First-principles data

| crystal | space group | system | theory | remark | computed Eg [eV] | measured |
|---|---|---|---|---|---|---|
| Ge1 S1 | R3m | - | HSE06@PBE | - | 0.32 | Ge1 S1 (orthorhombic, Pnma): band gap 1.65 eV (direct) |
| As1 B1 | P63/mmc | sheet, 1 layer | LDA (VWN) | - | 0.76 | bulk As1 B1 (cubic (zinc blende), F-43m): band gap 1.82 eV (single crystal, 300 K, UV-visible absorption) |
| spinel ZnIn2O4 | Fd-3m | - | revPBE+D3 | - | 1.26 | - |
| Cl8 Ta1 Y1 | P2 | - | HSE06@PBE | - | 3.54 | - |
| O4 Sn3 Zn1 | - | sheet | HSE06@PBE | - | 3.46 | - |
| B1 InN(001) surface | - | 13.9 Å film | PW91 | - | 0.00 | bulk InN (phase not stated): band gap 0.7 eV (approximate, revised value) |
| HfZrO4 | I41/a | - | GGA-PBE | - | 4.38 | - |
| Cd2 Te3 Zn1(11-20) surface | P3m1 | 4.5 Å film | PW91 | - | 2.34 | - |
| In4AlP4As | R3m | (11-20) surface, 8.3 Å film | MS2 | - | 1.50 | - |
| Li3 Sb1 | Pm-3m | - | optB88-vdW | - | 0.00 | Li3 Sb1 (hexagonal, P63/mmc): band gap 1.0 eV (n-type photocathode) |
| ferroelectric LiTaO3 | - | - | HSE | - | 5.38 | band gap 4.7 eV |
| Ba1 O3 Te1(001) surface | P21/m | 20.3 Å film | HSE06@PBE | - | 3.84 | Ba1 O3 Te1 (P21/m): optical gap 3.8 eV (from a Tauc plot for direct transitions, at an unstated temperature, by diffuse reflectance, on a powder) |
| Ag1 Au1 Sn2 | - | (10-10) film, about 7 Å thick | LDA | - | 0.00 | - |
| Al1 In1 N4 Sc1 Y1 | Pmm2 | - | GW (G0W0@PBE) | - | 2.40 | - |
| alpha-quartz GeO2 | P3121 | - | LDA+U | - | 3.42 | band gap 6.6 eV (hexagonal, quartz type) |
| Pb2 S1 Se1(110) surface | P4mm | 18.4 Å film | HSE | - | 1.38 | bulk PbS0.5Se0.5 (alloy, Fm-3m): band gap 0.33 eV (300 K) |
| Cs2 Ni1 O2(110) surface | I4/mmm | 12.3 Å film | PBE+U | - | 2.48 | - |
| C1 Ge1 | R-3m | - | HSE | - | 1.13 | - |
| Ga2 In2 S2 Se1 Te1 | P31m | - | HSE | - | 0.73 | - |
| alpha-ZrSi | Pnma | - | RPBE | - | 0.00 | band gap 0 eV (B27, metallic, no gap) |
| Ga1 In1 N2 | P3m1 | - | HSE06@PBE | - | 1.36 | In0.5Ga0.5N (alloy, wurtzite, P63mc): band gap 1.75 eV (film, 295 K, optical absorption) |
| O6 Pb2 V1 Y1(010) surface | Amm2 | 12.4 Å film | vdW-DF | - | 2.10 | - |
| Si2 Sn1(100) surface | Imma | 6.1 Å film, hydrogen-capped | r²SCAN | - | 1.14 | - |
| Ge1 N4 Sn1 Zn2 | Pc | - | PBE+D3(BJ) | - | 0.71 | - |
| Nb1 Pd1 Si1(001) surface | Pnma | 7.4 Å film | GGA-PBEsol | - | 0.00 | - |
| In2Ga2AlAs5 | R3m | (11-20) surface, 4.2 Å film | r²SCAN | - | 1.94 | - |
| Al2 Co1 Ni1(100) surface | P21 | 4.6 Å film | GGA-PBE | - | 0.00 | - |
| Cl8 Li6 V1 | Fm-3m | - | GGA-PBE | - | 1.63 | - |
| Ga2S3 | R-3 | (11-20) surface, 9.3 Å film | r2SCAN+rVV10 | doubtful: the cells may differ in a second way, such as a distortion that only some of them made, so their differences needn't come from the stated change | 1.42 | bulk Ga2S3 (α): band gap 3.42 eV (77 K, transmission and reflectivity) |
| MgTe | - | (110) film, about 12 Å thick, with Se for the outermost Te | HSE06@PBE | - | 1.32 | - |
| PtSn4-type IrSn4(110) surface | - | 5.6 Å film | GGA-PBE | - | 0.00 | bulk IrSn4 (I41/acd): band gap 0 eV (a metal, no gap) |
| MoSSe | P-3m1 | sheet, 1 layer | GGA-PBE | - | 1.58 | MoSSe (P3m1): optical gap 1.78 eV (film, 1 layer, 0 K, photoluminescence of the neutral exciton) |